Computed values

* FrYO$_{2}$ (No. 194): DFT (r2SCAN) (remark: without LO-TO splitting) highest zone-center phonon 487 cm-1
* PtSnTe$_{3}$S (No. 156), +0.5% uniaxial strain along [11-20]: rev-vdW-DF2 density of states within about 0.2 eV of the Fermi level 0.499 states/eV per atom, energy relative to the unstrained cell 0.111 meV/atom, uniaxial stress, positive in tension 0.278 GPa
* rhombohedral KNbO3 (R3m): hybrid DFT (HSE06) theoretical smallest direct gap 4.642 eV
* CoPt$_{2}$Pd$_{2}$ (No. 107): DFT-LDA magnetic moment 0.6 μB/atom
* Pt$_{2}$CuAs (No. 225): DFT (r2SCAN) density of states within about 0.2 eV of the Fermi level 0.605 states/eV per atom, mean Fermi velocity 5.367 10⁵ m/s, Drude plasma energy (mean over directions) 6.477 eV, resistivity times mean free path, ρλ (mean over directions) 7.960 10⁻¹⁶ Ω m²
* antifluorite lithium telluride (No. 225), -0.5% biaxial strain in the (001) plane: DFT (PBEsol) lowest optical phonon at the zone centre (negative if imaginary) 261.8 cm⁻¹, mean electronic relative permittivity 5.078, long-wavelength refractive index (mean over directions) 2.253, birefringence (extraordinary less ordinary index) 0.004
* RhPtCu$_{2}$Te$_{8}$ (No. 12): hybrid DFT (HSE06) formation energy -0.3 eV/atom
* Cu$_{2}$HgSnSe$_{2}$Te$_{2}$ (No. 42), +1% uniaxial strain along [010], other dimensions held: hybrid DFT (HSE06) (remark: doubtful) theoretical band gap 0.2 eV
* SnVS$_{4}$ (No. 10): rVV10 bulk modulus 43 GPa
* CsCl-type RhZn, on the lattice of RhAl: DFT (r2SCAN) resistivity at 300 K 4 μΩ cm
* SrPt$_{2}$ZnIn (No. 119): DFT (PBEsol) bulk modulus 96 GPa
* In$_{3}$Ga$_{2}$P$_{4}$Sb (No. 160), +0.8% biaxial strain in the (0001) plane: hybrid DFT (HSE06) theoretical band gap 0.0 eV
* BaIn$_{2}$O$_{4}$ (No. 11): DFT (r2SCAN) mean electronic relative permittivity 3.923, long-wavelength refractive index (mean over directions) 1.981
* Mg$_{2}$Zn$_{3}$S$_{4}$Se (No. 160): hybrid DFT (HSE06) theoretical smallest direct gap 2.999 eV
* Li$_{4}$RaSb$_{2}$ (No. 166), -0.5% biaxial strain in the (0001) plane: hybrid DFT (HSE06) (remark: without LO-TO splitting) highest zone-center phonon 368 cm-1
* LiNbO3-type magnesium metasilicate: PET-OMat-S (machine-learned potential) (remark: without LO-TO splitting) highest zone-center phonon 813 cm-1 [observed: MgSiO3 (R-3): highest zone-centre phonon 802 cm⁻¹ (powder, 293 K, Raman spectroscopy)]
* ScV3Ru4 (P4/mmm): DFT (PBEsol) density of states within about 0.2 eV of the Fermi level 1.134 states/eV per atom, shear modulus (Hill average) 99.03 GPa, Young's modulus (Hill average) 261.4 GPa, elastic constant C11 373.8 GPa, elastic constant C12 189.8 GPa, elastic constant C13 166.1 GPa
* Cd$_{4}$S$_{2}$SeTe (No. 115): r2SCAN+D3(BJ)-ATM electron effective mass 0.12 m_e
* LaSCl (lanthanum sulfide chloride) (No. 62): DFT-LDA (remark: doubtful: it includes the strain energy of another functional's geometry) formation energy -2.5 eV/atom
* Ta$_{3}$GeAs$_{5}$ (No. 5): DFT (PBEsol) density 11.20 g/cm³, mean distance to the nearest neighbour 2.699 Å, lattice constant a 4.938 Å, lattice constant b 8.498 Å, lattice constant c 6.996 Å, β of the conventional cell 90.84 °
* K$_{2}$CdSiS$_{4}$ (No. 5): PET-OMAD-S+D3(BJ) (machine-learned potential) shear modulus (Hill average) 11.64 GPa, Young's modulus (Hill average) 30.99 GPa, Poisson's ratio (Hill average) 0.331, longitudinal speed of sound in a polycrystal 3.924 km/s, transverse speed of sound in a polycrystal 1.972 km/s, elastic Debye temperature 228.1 K
* CaCu$_{2}$ (No. 74), on the lattice of CaAu2: DFT (r2SCAN) lowest optical phonon at the zone centre (negative if imaginary) -52.19 cm⁻¹
* wurtzite gallium(III) nitride (No. 186), +2% biaxial strain in the (10-10) plane: GFN1-xTB (tight binding) volume 13 Å³/atom [observed: unstrained GaN (P63mc): volume 11.52 Å³/atom (diffraction)]
* TiNi2Al3 (P4/mmm): DFT (PBEsol) (remark: without LO-TO splitting) highest zone-center phonon 353 cm-1
* BaMgSe$_{2}$ (No. 160): TASK electron effective mass 0.61 m_e
* Mg$_{2}$ZnCdO$_{4}$ (No. 82): MACE-MPA-0 (machine-learned potential) formation energy -2.0 eV/atom
* Ba$_{2}$HgO$_{2}$Br$_{2}$ (No. 12), +1.2% uniaxial strain along [001]: DFT (PBEsol) volume 26 Å³/atom
* CuBTeSe (No. 9): DFT (r2SCAN) volume 19 Å³/atom
* CoPd$_{2}$Al$_{3}$ (No. 164): vdW-DF2 volume 14 Å³/atom
* Mo$_{2}$GaC MAX phase: DFT (PBEsol) resistivity from phonons at 300 K (in the basal plane) 20.52 μΩ cm, resistivity from phonons at 300 K (along c) 56.70 μΩ cm, electron-phonon coupling constant λ 0.719, electrons' mean free path at 300 K 3.775 nm
* Ca2AuBi (Fm-3m), -0.75% biaxial strain in the (001) plane: hybrid DFT (HSE06) theoretical band gap 0.0 eV
* In$_{2}$Ga$_{3}$Al$_{2}$Sb$_{7}$ (No. 160): DFT (PBEsol) shear modulus (Hill average) 25.85 GPa, Young's modulus (Hill average) 65.92 GPa, elastic constant C11 86.85 GPa, elastic constant C12 31.93 GPa, elastic constant C13 26.79 GPa, elastic constant C33 95.02 GPa